Calculations on rhombohedral Au1 Br1 Ga1 N1 (R3m) with PET-OMAD-S (machine-learned potential) (remark: without LO-TO splitting) yield a highest zone-center phonon frequency of 662 cm-1.
With PET-MAD-S 1.6+D3(BJ) (machine-learned potential), we obtain for trigonal Al2 In1 N1 P2 (P3m1) (fixed GaAl2NP2 cell) (remark: without LO-TO splitting) a highest zone-center phonon frequency of 610 cm-1.
With PBE+D3(BJ), we obtain for monoclinic Cd1 Mg2 O8 Sn5 (Pm) (at p = 4 GPa) a theoretical band gap of 0.00 eV.
Calculations on a 2D form of GeI2 (germanium diiodide) with PET-OMAD-S (machine-learned potential) yield a lowest optical phonon at the zone centre (negative if imaginary) of 76.84 cm⁻¹.
Calculations on AgLiTa2O6 (R3) with MS2 (remark: doubtful) yield a hole mass (harmonic mean over directions) of 1.886 m_e.
Calculations on hexagonal O9 Ru2 Sr3 V1 (P63/mmc) with r2SCAN yield a largest spin moment on one atom of 0.000 μB.
With optB88-vdW, we obtain for GeSi5C6 (P3m1) a theoretical smallest direct gap of 3.247 eV.
With PBE+D3(BJ), we obtain for rhombohedral Al2 Se1 Te1 (R3m) a volume of 27.4 Å³/atom.
With PET-OMat-S (machine-learned potential), we obtain for Nb2SnC MAX phase (P63/mmc) a bulk modulus of 157 GPa. In experiments on it, the bulk modulus is 180 GPa (MAX phase).
Calculations on a 2D form of C1 I1 Y1 (+0.75% uniaxial strain along the shortest lattice vector) with PET-OMat-S (machine-learned potential) yield an energy relative to the unstrained cell of 0.352 meV/atom and a uniaxial stress, positive in tension of 0.660 N/m.
With LDA, we obtain for MnFeCo (P3m1) a lattice constant a of 2.396 Å, a lattice constant c of 5.883 Å, a density of 9.631 g/cm³ and a mean distance to the nearest neighbour of 2.371 Å.
With PBE, we obtain for Nb2AsP (Imm2) a volume of 16.9 Å³/atom.
Calculations on tetragonal S1 Se1 Zn2 (P-4m2) with r2SCAN yield a theoretical smallest direct gap of 2.195 eV.
Calculations on α-Ti (P63/mmc) (+2.25% uniaxial strain along [0001]) with PBE (remark: without LO-TO splitting) yield a highest zone-center phonon frequency of 171 cm-1.
Calculations on rhombohedral NiAl3 (nickel trialuminide) (R-3m) (biaxially strained by +1.5% in the (0001) plane, cell otherwise fixed) with PBEsol yield a density of states within about 0.2 eV of the Fermi level of 0.323 states/eV per atom, an energy relative to the unstrained cell of 4.396 meV/atom and a mean in-plane stress, positive in tension of 3.217 GPa.
Calculations on rhombohedral Al1 Ga3 In3 Sb7 (R3m) (ε_[0001] = -3%, uniaxial) with PBE yield a volume of 32.3 Å³/atom.
With MS2, we obtain for rock salt silver monofluoride a volume of 14.8 Å³/atom. Experimentally, it has a volume of 14.89 Å³/atom (diffraction).
With r2SCAN+rVV10, we obtain for cubic Be2 Co1 Ni1 (Fm-3m) a theoretical band gap of 0.00 eV.
With PBEsol, we obtain for monoclinic La1 O8 Ta2 Y1 (C2) a lattice constant a of 7.056 Å, a lattice constant b of 11.13 Å, a lattice constant c of 5.085 Å, a density of 7.759 g/cm³, a mean distance to the nearest neighbour of 1.974 Å and a β of the conventional cell of 129.7 °.
Calculations on monoclinic Ba1 Mo1 O8 P2 (C2/m) (ε_biax = +1.6% in the (001) plane) with PBE (remark: doubtful: differences from other cells or methods may come from unequal k-meshes, smearings or other settings) yield a largest spin moment on one atom of 1.563 μB. Measurements on unstrained Ba1 Mo1 O8 P2 (monoclinic yavapaiite-type, C2/m) find an ordered moment of 1.42 μB (for Mo, 1.5 K, neutron powder diffraction).
With PET-OMAD-S (machine-learned potential), we obtain for monoclinic C1 Hf2 N2 Zr1 (C2) (C2-type ordering) a volume of 11.8 Å³/atom.
With r2SCAN, we obtain for AlN (Fm-3m) (-1.5% biaxial strain in the (110) plane) a lowest optical phonon at the zone centre (negative if imaginary) of 473.5 cm⁻¹.
Calculations on rhombohedral Hf1 N2 Zr1 (R-3m) (ε_biax = -1.5% in the (0001) plane) with r2SCAN yield a density of states within about 0.2 eV of the Fermi level of 0.288 states/eV per atom and a mean Fermi velocity of 8.606 10⁵ m/s.
Calculations on CdSiBi2 (P3m1) with PBEsol yield a formation energy of 0.35 eV/atom.
With r2SCAN, we obtain for tetragonal Eu2 O6 Sn1 Ti1 (P4/mmm) a net magnetic moment of 1.38 μB/atom.
With PBE+D3(BJ), we obtain for wurtzite GaAs (P63mc) (+2.4% biaxial strain in the (0001) plane, other dimensions held) an energy relative to the unstrained cell of 13.71 meV/atom and a mean in-plane stress, positive in tension of 3.730 GPa.
With PBE, we obtain for cubic HfC (hafnium monocarbide) (Fm-3m) (fixed TaC cell) a density of states within about 0.2 eV of the Fermi level of 0.137 states/eV per atom.
With PBE, we obtain for monoclinic Bi1 Nb1 Te5 (Pm) (remark: doubtful) a hole mass (harmonic mean over directions) of 0.436 m_e.
With HSE06, we obtain for a 2D form of Mo1 S4 W1 (remark: doubtful: the k-points may have missed a band edge, or a crossing of bands) a theoretical band gap of 0.34 eV.
With HSE06@PBE, we obtain for rhombohedral Al1 In1 O3 (R32) a theoretical band gap of 4.23 eV.
Calculations on orthorhombic ScNbO4 (scandium niobate) (Pmn21) (ε_[001] = -3%, uniaxial) with PBEsol yield a longest distance from O to its first shell of neighbours of 2.128 Å and a mean transverse strain of 0.787 %.
Calculations on Mg5S3SeTe (Imm2) (at 8 GPa) with PBE yield a volume of 21.0 Å³/atom.